DFT results

We ran PBEsol+DMFT on V2Sn3S3Se7 (P3m1) (on the lattice of V2Pt3S3Se7) and found that its largest lasting magnetic moment of any d shell in the paramagnetic regime is 1.485 Bohr magnetons, its largest equal-time local magnetic moment of any d shell is 2.161 Bohr magnetons and its QP mass enhancement is 2.306.
When B-tantalum pentoxide (+1.5% isotropic strain within the (001) plane) is calculated with evGW0@r2SCAN, the calculated E$_{g}$ (direct) is 5.010 eV. When unstrained Ta2O5 (Amm2) is measured, the band gap is 4.0 eV (powder, diffuse reflectance).
We ran DFT-HSE06 on Zn$_{4}$Be$_{3}$S$_{5}$Se$_{2}$ (R3m, no. 160) (under +4.5% shear between [1$\bar{1}$00] and [0001]) and found that its calculated E$_{g}$ (direct) is 3.760 eV, its total energy per atom referenced to zero strain is 4.080 meV per atom and its shear stress is 1.606 GPa.
When IrLaGe$_{2}$ (Cmcm, no. 63) is calculated with DFT-r2SCAN, the volume is 20.9 Å^3/atom.
We ran mTASK on Cu2AlF5 (Immm) and found that its calculated VBM–CBM gap is 1.34 eV.
We ran DFT-PBEsol on Ni$_{12}$CoFe$_{3}$ (P4/mmm, no. 123) and found that its electronic density of states near the Fermi level (within about 0.4 eV) is 1.033 states/eV per atom, its spin polarization near the Fermi level is -65.52 % and its largest on-site spin moment is 2.824 Bohr magnetons.
When CoMn$_{2}$N (P$\bar{6}$m2, no. 187) (fixed Mn$_{2}$IrN cell) is calculated with r2SCAN+rVV10, the calculated VBM–CBM gap is 0.00 eV.
We ran DFT-r2SCAN on Sn$_{4}$Cu$_{2}$NbZr (Cm, no. 8) (under 8 GPa) and found that its calculated VBM–CBM gap is 0.00 eV.
When ZnCd$_{5}$STe$_{5}$ (Pmm2, no. 25) is calculated with M05, the onset of the high-absorption region (α ≥ 10/μm) is 3.542 eV, the reflectivity at 589 nm is 19.81 %, the RI at 589 nm is 2.604, the imaginary part of the refractive index at 589 nm is 0.000, the RI at 193 nm is 2.436 and the imaginary part of the refractive index at 193 nm is 2.540.
We ran TPSS on W$_{3}$V$_{5}$ (P4/mmm, no. 123) and found that its calculated VBM–CBM gap is 0.00 eV.
We ran DFT-PBEsol on Cd$_{3}$Be$_{3}$SeTe$_{5}$ (P3m1, no. 156) (fixed Be$_{3}$Zn$_{3}$SeTe$_{5}$ cell) and found that its average nearest-neighbour interatomic distance is 2.414 Å and its ⟨d⟩ from the Cd site to its 4 NNs is 2.626 Å.
We ran PET-OMat-S (machine-learned potential) on NiPtHf$_{2}$Si$_{4}$ (Pm, no. 6) (-0.75% isotropic strain within the (001) plane) and found that its total energy per atom referenced to zero strain is 1.056 meV per atom and its average in-plane stress (tensile positive) is -1.574 GPa.
When Sn$_{2}$GeSSe$_{5}$ (P3m1, no. 156) is calculated with r2SCAN+rVV10, the polycrystalline shear modulus in the Voigt-Reuss-Hill approximation is 19.45 GPa, the Young's modulus E in the Hill approximation is 49.05 GPa, the elastic stiffness c11 is 113.5 GPa, the elastic stiffness c12 is 38.16 GPa and the elastic stiffness c13 is 13.18 GPa.
When HfSn2PtS8 (P2/m) is calculated with DFT (LDA) (remark: doubtful), the electron band mass is 0.91 m_e.
We ran DFT-PBEsol on Al$_{5}$Ti$_{4}$Pt (P4/m, no. 83) (+1.2% [001] uniaxial strain) and found that its volume is 15.5 Å^3/atom.
When SnAuPd$_{2}$ (P4/mmm, no. 123) is calculated with r2SCAN+SOC, the electronic density of states near the Fermi level (within about 0.2 eV) is 0.624 states/eV per atom.
We ran PET-OMat-S (machine-learned potential) on CaAg5AlGa (Cmcm) (remark: without LO-TO splitting) and found that its top zone-centre optical mode is 227 1/cm.
We ran AM05 on ZnCa$_{2}$Ge (Fm$\bar{3}$m, no. 225) (remark: without LO-TO splitting) and found that its top zone-centre optical mode is 195 1/cm.
We ran rVV10 on PtVSe2Te2 (Cm) (ferromagnetic alignment) and found that its electronic density of states near the Fermi level (within about 0.4 eV) is 0.504 states/eV per atom, its spin polarization near the Fermi level is 42.18 % and its largest on-site spin moment is 0.981 Bohr magnetons.
When ScTiHfN (P-3m1) is calculated with DFT-PBEsol, the lowest zone-center optical phonon frequency (negative if imaginary) is 25.90 1/cm.
When Co$_{4}$Pd$_{3}$Pt (I4/mmm, no. 139) is calculated with EAM (force field) (remark: without LO-TO splitting), the top zone-centre optical mode is 259 1/cm.
We ran optB86b-vdW on W$_{2}$NbSe$_{6}$ (Cm, no. 8) and found that its electronic density of states near the Fermi level (within about 0.2 eV) is 0.416 states/eV per atom.
When SnCo$_{2}$Ce$_{2}$GeH$_{2}$ (P4mm, no. 99) is calculated with SevenNet-l3i5 (machine-learned potential), the B$_{0}$ is 83 GPa.
When CaOF (C2/m, no. 12) (+2.4% isotropic strain within the (001) plane) is calculated with SevenNet-0 (machine-learned potential), the volume is 13.8 Å^3/atom.
When GaB$_{4}$As$_{3}$PSb (P1, no. 1) is calculated with DFT-HSE06 (remark: doubtful), the electron band mass is 0.29 m_e.
We ran optPBE-vdW on molybdenum ditelluride (P2$_{1}$/m, no. 11) and found that its electronic density of states near the Fermi level (within about 0.4 eV) is 0.363 states/eV per atom.
We ran DFT-r2SCAN on Cu$_{2}$ScLuO$_{2}$Se$_{2}$ (P4mm, no. 99) and found that its calculated E$_{g}$ (direct) is 1.666 eV.
When Co$_{4}$TiGe$_{3}$ (I4/mmm, no. 139) is calculated with PET-OMat-S (machine-learned potential), the B$_{0}$ is 158 GPa.
When Al$_{7}$Pt$_{5}$ (Amm2, no. 38) is calculated with EAM (force field), the volume is 15.3 Å^3/atom.
When AlInN$_{2}$ (P3m1, no. 156) is calculated with DFT (LDA), the E$_{form}$ is -0.87 eV atom⁻¹.
We ran DFT-r2SCAN on Ga$_{3}$PtMg$_{3}$Ge$_{2}$ (P$\bar{6}$2m, no. 189) and found that its electronic density of states near the Fermi level (within about 0.2 eV) is 0.165 states/eV per atom.
When GeV$_{2}$C$_{2}$Sn (I$\bar{4}$m2, no. 119) is calculated with DFT-PBEsol, the E$_{form}$ is 0.69 eV atom⁻¹.